First-principles data

SnIrU (P-62m, hexagonal) by r²SCAN → volume per atom 21.5 A^3/atom
MgSnAs2O8 (C2/m, monoclinic) by HSE → volume per atom 12.4 A^3/atom
Zr8Fe8Ca12GeSi3O48 (I-4, tetragonal) by r²SCAN+U → volume per atom 12.6 A^3/atom
HgSiN2 (Pna21, orthorhombic) by HSE → volume per atom 12.1 A^3/atom
MoNi4 (I4/m) by r²SCAN → volume per atom 11.3 A^3/atom; vs measured: volume 11.66 Å³/atom (diffraction)
LiPt7 (Fm-3m) by LDA → volume per atom 14.3 A^3/atom; vs measured: volume 14.41 Å³/atom (diffraction)
LiNb3O8 (lithium triniobate) (P21/c, monoclinic) by HSE → volume per atom 11.4 A^3/atom; vs measured: volume 11.39 Å³/atom (diffraction)
Ag8Ge4OSe4S7 (P1, triclinic) by r²SCANh → volume per atom 22.7 A^3/atom
Al2Fe3Mn4 (P-1, triclinic) by r²SCAN → volume per atom 13.3 A^3/atom
CoHf36Si17C18 (Amm2, orthorhombic) by r²SCAN → volume per atom 15.5 A^3/atom
Cs2Al2O5 (Cm, monoclinic) by r²SCAN+rVV10 → volume per atom 16.9 A^3/atom
GaSiO3 (C2/c) by r²SCAN → volume per atom 11.2 A^3/atom
NiZrGe2 (P4/nmm, tetragonal) by GGA-PBEsol → volume per atom 15.8 A^3/atom
Sn3Ag5Ba2 (Ibam, orthorhombic) by r²SCAN+rVV10 → volume per atom 25.8 A^3/atom
HgPd5As (P4/mmm, tetragonal) by r²SCAN → volume per atom 16.3 A^3/atom
HgAg2SiTeSe3 (Cm, monoclinic) by r²SCAN+rVV10 → volume per atom 26.4 A^3/atom